Calculated properties

When PdPt3GeSi3 (Pm) is calculated with vdW-DF2, the mean atomic volume is 17.6 Å3/atom.

When ordered PbS0.5Se0.5 (P21/m) (-2.4% uniaxial strain along [001]) is calculated with GGA-PBE, the mean atomic volume is 28.3 Å3/atom.

We ran PBE+D3(BJ) on Ga2Ag2SSe3 (P3m1) and found that its mean atomic volume is 23.3 Å3/atom.

When B5NP2As2 (R3m) is calculated with GFN1-xTB (tight binding), the mean atomic volume is 11.3 Å3/atom.

We ran GGA-PBEsol on VLi4CO6 (C2) and found that its mean atomic volume is 9.6 Å3/atom.

When WMoSeSTe2 (P3m1) (-1.6% uniaxial strain along [11-20]) is calculated with rev-vdW-DF2, the mean atomic volume is 21.8 Å3/atom.

We ran PET-MAD-S 1.6 (machine-learned potential) on AuCs2AsI6 (I4/mmm) and found that its mean atomic volume is 39.8 Å3/atom.

When ordered W0.5Mo0.5 (Imma) (+2.4% uniaxial strain along [010]) is calculated with PET-MAD-S 1.6 (machine-learned potential), the mean atomic volume is 16.0 Å3/atom.

When Ag is calculated with LDA, the mean atomic volume is 16.0 Å3/atom. Experimentally, it has a volume of 16.87 Å³/atom (diffraction).

We ran SevenNet-l3i5 (machine-learned potential) on MoTa (Pm-3m) (+0.5% biaxial strain in the (111) plane) and found that its mean atomic volume is 17.0 Å3/atom.

We ran PET-OMAD-S (machine-learned potential) on ordered Zr0.5Ti0.5N (R-3m) and found that its mean atomic volume is 10.5 Å3/atom.

When Ni2CoRh (C2/m) is calculated with GGA-PBE, the mean atomic volume is 11.9 Å3/atom.